{"formula": "2H-BaMnO3", "sg": "P63/mmc", "xc": "r2SCAN+U", "V/N [Å³/atom]": 13.7, "measured": "volume = 13.54 Å³/atom (diffraction)"}
{"formula": "CuGaMo2O8", "sg": "P2/c", "xc": "DFT (r2SCAN)", "calculated energy gap [eV]": 0.78}
{"formula": "BiTa2S7", "sg": "P21/m", "xc": "r2SCAN+rVV10", "formation energy [eV per atom]": -0.80}
{"formula": "SnSi₅", "sg": "P4/nmm", "xc": "DFT (r2SCAN)", "V/N [Å³/atom]": 27.7}
{"formula": "ErEuCe₃N₅", "sg": "C2/m", "xc": "DFT (r2SCAN)", "remark": "4f levels left out", "calculated energy gap [eV]": 0.00}
{"formula": "Mo3Bi", "sg": "Pmma", "xc": "r2SCAN+rVV10", "formation energy [eV per atom]": 0.04}
{"formula": "TaAlNiO₆", "sg": "P4₂nm", "xc": "r2SCAN+U", "V/N [Å³/atom]": 9.8}
{"formula": "VOSe", "sg": "C2/m", "xc": "HSE06+D3", "net magnetization [Bohr magnetons per atom]": 0.35}
{"formula": "Al₂Mn₄B₄O₁₂Te", "sg": "I4̄2m", "xc": "r2SCAN+U", "formation energy [eV per atom]": -2.51}
{"formula": "WRu27Si26", "sg": "Pm-3m", "xc": "DFT (r2SCAN)", "net magnetization [Bohr magnetons per atom]": 0.00}
{"formula": "MgNbFe2P2", "sg": "P4/nmm", "xc": "DFT (r2SCAN)", "V/N [Å³/atom]": 13.9}
{"formula": "CuTmO₃", "sg": "Pnma", "xc": "r2SCAN+U", "volumetric mass density [g/cm3]": 8.91, "formation energy with respect to competing phases [meV atom⁻¹]": 62}
{"formula": "InZn₃N₃", "sg": "I4/mmm", "xc": "DFT (r2SCAN)", "V/N [Å³/atom]": 12.3}
{"formula": "NiCo₄", "sg": "P6₃/mmc", "xc": "DFT (r2SCAN)", "net magnetization [Bohr magnetons per atom]": 1.57}
{"formula": "CuRuO3", "sg": "P2/m", "xc": "DFT (r2SCAN)", "formation energy [eV per atom]": -0.99}
{"formula": "La2YB3N6", "sg": "P-1", "xc": "r2SCAN+rVV10", "V/N [Å³/atom]": 12.2}